DFT results

DFT-HSE06 gives m-hafnia a calculated min. direct gap of 5.764 eV. Measurements on it find a smallest direct gap of 5.61 eV (monoclinic, powder, 300 K, diffuse reflectance).
DFT-HSE06 gives rhombohedral CoF6Sr (space group R-3m) (remark: doubtful: a missing or small moment may come from starting with too little spin, or none) a calculated bandgap energy of 2.04 eV.
DFT-HSE06 predicts that rhombohedral ordered In0.5Ga0.25Al0.25As (space group R3m) has a calculated bandgap energy of 0.75 eV.
DFT-PBEsol gives tetragonal ordered Cd1.5Zn0.5Au (space group P4/mmm) a calculated bandgap energy of 0.00 eV.
DFT-HSE06 predicts that tetragonal AgAu3Bi2 (space group I4/mmm) has a calculated bandgap energy of 0.00 eV.
DFT-r2SCAN predicts that orthorhombic ordered Ga0.75Al0.25As0.25Sb0.75 (space group Pmm2) (+1.2% equibiaxial strain in (100)) has a cell parameter a of 4.236 Å, a lattice constant b of 8.635 Å, a lattice constant c of 6.078 Å, a volumetric mass density of 5.051 g/cm³, a nearest-neighbor distance averaged over all atoms of 2.579 Å and a shortest Ga–neighbor distance in the first coordination shell of 2.510 Å.
PET-OMAD-S (machine-learned potential) gives orthorhombic MoTa6Ti3W2 (space group Immm) a Voigt–Reuss–Hill shear modulus of 41.77 GPa, a VRH-averaged elastic modulus E of 115.7 GPa, a maximum zone-centre phonon frequency ω_max of the modelled cell of 222.9 1/cm, a mixing energy relative to TiTa2Mo and TiTa2W in the Immm structure of 0.883 meV per atom, a Poisson's ratio νH in the Hill approximation of 0.385 and a polycrystalline P-wave velocity of 4.001 km/s.
DFT-r2SCAN gives monoclinic GaLi2O4Sc (space group P2/m) a calculated min. direct gap of 4.642 eV.
DFT-r2SCAN predicts that Ni2In3 (space group P-3m1) (+2% biaxial strain in the (11-20) plane, other dimensions held) (remark: without LO-TO splitting) has a highest Γ-point phonon frequency of 188 1/cm.
PBEsol+D3(BJ) gives CaSbO2Cl (space group P21/m) (+2% biaxial strain in the (001) plane, other dimensions held) an E_strain of 5.104 meV per atom and a mean in-plane stress σ∥ (positive = tensile) of 2.405 GPa.
DFT-PBEsol gives tetragonal La2MgY (space group I-4m2) a single-crystal elastic constant C33 of 53.48 GPa, a single-crystal elastic constant C44 of 26.44 GPa, an isotropically averaged Drude plasma energy of 3.311 eV, an ab-plane unscreened plasma frequency of 3.368 eV, a c-axis unscreened plasma energy of 3.195 eV and a ρ0λ averaged over transport directions of 14.16 10⁻¹⁶ Ω m².
DFT (LDA) gives rhombohedral C2Mo3 (space group R-3c) a near-Fermi-level density of states (DOS, window half-width ≈ 0.2 eV) of 0.743 states/eV per atom.
HSE03 gives tetragonal Ni8Sn (space group I4/mmm) (-1.5% equibiaxial strain in (001)) (remark: doubtful) an average volume per atom of 11.9 Å³ per atom.
DFT-PBEsol predicts that tetragonal Al2CuYZn (space group I4mm) has a calculated bandgap energy of 0.00 eV.
SCAN+rVV10 predicts that tetragonal BGaLi2Te4 (space group I-4) has an orientationally averaged effective hole mass (harmonic average) of 0.342 m_0.
DFT-PBEsol gives SrMg2Y (space group P4/mmm) a single-crystal elastic constant C13 of 23.73 GPa, a single-crystal elastic constant C33 of 41.42 GPa, a single-crystal elastic constant C44 of 25.38 GPa, an isotropically averaged Drude plasma energy of 3.028 eV, an ab-plane unscreened plasma frequency of 3.361 eV and a c-axis unscreened plasma energy of 2.218 eV.
DFT-HSE06 predicts that trigonal ordered RbSnP0.5Sb0.5 (space group P3m1) has a calculated min. direct gap of 0.596 eV.
PET-OMAD-S (machine-learned potential) predicts that trigonal AgH6K2Rh (space group P-3m1) has an E_form of -0.27 eV per atom.
DFT-HSE06 predicts that monoclinic AgAuC6CuNa3 (space group Cm) has an average volume per atom of 18.5 Å³ per atom.
PET-OMat-S (machine-learned potential) predicts that monoclinic ordered In0.25Al0.75As0.25Sb0.75 (space group Cm) has an E_form of -0.18 eV per atom.
MACE-MPA-0 (machine-learned potential) gives hexagonal Ga3Ge2IrMg3 (space group P-62m) a single-crystal elastic constant C44 of 32.08 GPa, a Poisson's ratio νH in the Hill approximation of 0.350, a polycrystalline P-wave velocity of 3.975 km/s, a transverse acoustic velocity vT in polycrystalline form of 1.911 km/s and a θD from the mean sound velocity of 243.5 K.
DFT-r2SCAN gives GaBAs2 (space group P3m1) (+1.2% biaxial strain in the (0001) plane) a lowest zone-centre optic mode frequency (negative when imaginary) of 83.81 1/cm, an orientation-averaged phonon thermal conductivity at room temperature of 40.66 W/mK, a κL (⊥ c, 300 K) of 43.34 W/mK, a lattice thermal conductivity in the c direction at room temperature of 35.32 W/mK and a mean κ_lat of the monoisotopic crystal at room temperature of 41.94 W/mK.
DFT-r2SCAN predicts that orthorhombic HfPt8Ta3 (space group Immm) has an average volume per atom of 16.4 Å³ per atom.
PET-OMAD-S (machine-learned potential) predicts that rhombohedral potassium azide (space group R-3m) has a bulk modulus K of 17 GPa. In experiments on KN3 (I4/mcm), the bulk modulus is 18.6 GPa (powder, X-ray equation of state).
DFT-HSE06 gives tetragonal CaGa3Mg (space group I-4m2) (at the lattice parameters of CaZnGa3) (remark: without LO-TO splitting) a highest Γ-point phonon frequency of 286 1/cm.
DFT-PBEsol gives tetragonal Fe6SiZn (space group P4/mmm) (remark: without LO-TO splitting) a highest Γ-point phonon frequency of 362 1/cm.
DFT-r2SCAN gives trigonal AlBGa2P4 (space group P3m1) ((10-10) biaxial strain, ε∥ = +3%, ε⊥ = 0) (remark: without LO-TO splitting) a highest Γ-point phonon frequency of 652 1/cm.
DFT-PBEsol gives tetragonal ordered Mg0.5Zn0.5Se0.25Te0.75 (space group P-4m2) an average volume per atom of 29.0 Å³ per atom.
DFT-r2SCAN predicts that monoclinic BiInNa2S4 (space group P2/m) has a volumetric mass density of 4.591 g/cm³, a nearest-neighbor distance averaged over all atoms of 2.753 Å, a cell parameter a of 6.843 Å, a lattice constant b of 3.931 Å, a lattice constant c of 7.070 Å and a lattice parameter β (conventional cell) of 108.7 deg.
TM gives rhombohedral ordered Sn0.6Si0.4 (space group R-3m) (remark: doubtful: it includes the strain energy of another functional's geometry) an E_form of 0.13 eV per atom.
r²SCAN+rVV10 predicts that Ag2CdHfS2Te2 (space group Fmm2) (remark: doubtful: it includes the strain energy of another functional's geometry) has an E_form of -0.61 eV per atom.
DFT-PBEsol gives tetragonal CaCdK2Sb2 (space group P-4m2) (ε_[100] = -1.2%, uniaxial) (remark: without LO-TO splitting) a highest Γ-point phonon frequency of 211 1/cm.